| formula | symmetry | system | functional | remark | V/N [Å^3/atom] | measured |
|---|---|---|---|---|---|---|
| eta2-AlCu | - | - | SevenNet-0 (machine-learned potential) | - | 14.0 | volume 14.03 Å³/atom (diffraction) |
| InAl3P4 | Pm, no. 6 | - | PBEsol | - | 21.6 | - |
| Hf2Zr3VN6 | C2 | +3% uniaxial strain along [010] | MACE-MPA-0 (machine-learned potential) | - | 11.7 | - |
| cubic spinel AgIn5S8 | F-43m, no. 216 | - | PBEsol | - | 22.6 | - |
| CeO | Fm-3m, no. 225 | - | PBEsol | - | 14.8 | - |
| marcasite-type OsP2 | - | +1% [100] uniaxial strain | MACE-MPA-0 (machine-learned potential) | - | 14.9 | unstrained OsP2 (Pnnm): volume 14.45 Å³/atom (120 K, diffraction) |
| romarchite (SnO) | - | - | LDA | - | 17.0 | volume 17.48 Å³/atom (diffraction) |
| wurtzite BP | - | +0.5% biaxial strain parallel to (0001) | GFN1-xTB (tight binding) | - | 12.1 | unstrained BP (F-43m): volume 11.77 Å³/atom (diffraction) |
| ScAsO4 | I-4, no. 82 | - | SevenNet-l3i5 (machine-learned potential) | - | 24.3 | - |
| KFeSe2 | C2/c, no. 15 | - | r²SCAN | - | 28.1 | - |
| W4HfCN4 | R3m, no. 160 | - | MACE-MPA-0 (machine-learned potential) | - | 10.9 | - |
| WZrC2 | R-3m, no. 166 | - | PBEsol | - | 11.3 | - |
| 39R-SiC | R3m | +3% biaxial strain in the (0001) plane | PET-OMAD-S (machine-learned potential) | - | 10.9 | unstrained SiC (P3m1): volume 10.34 Å³/atom (diffraction) |
| V4Co7Ge6 | Im-3m, no. 229 | - | MACE-MPA-0 (machine-learned potential) | - | 12.8 | - |
| Ta2Nb3CN4 | P3m1, no. 156 | - | PBE | - | 11.0 | - |
| MoN | C2/m, no. 12 | - | rev-vdW-DF2 | - | 11.6 | MoN (P63mc): volume 10.01 Å³/atom (diffraction) |
| Co4GaGe3 | Pmc21 | at 3 GPa | PBE | - | 13.0 | - |
| PtPdSi2 | Pmn21, no. 31 | +1% biaxial strain parallel to (010) | PET-OMAD-S (machine-learned potential) | - | 14.8 | - |
| MoWAl2N4 | P3m1 | - | SevenNet-0 (machine-learned potential) | - | 11.6 | - |
| MnNi2Cu | Cmmm | -0.5% uniaxial strain along [100] | PET-OMat-S (machine-learned potential) | doubtful: it relaxed to a cell whose proportions differ from the given one's by over 8% | 11.6 | - |
| PdAu | Pm-3m | - | AM05 | - | 15.7 | - |
| Si6C5Ge | P31m, no. 157 | - | LDA | - | 11.6 | - |
| Sc2Ru3Fe3C2 | P-4m2 | - | PBE | - | 12.5 | - |
| SiSn | Pmma | - | GFN1-xTB (tight binding) | - | 19.4 | - |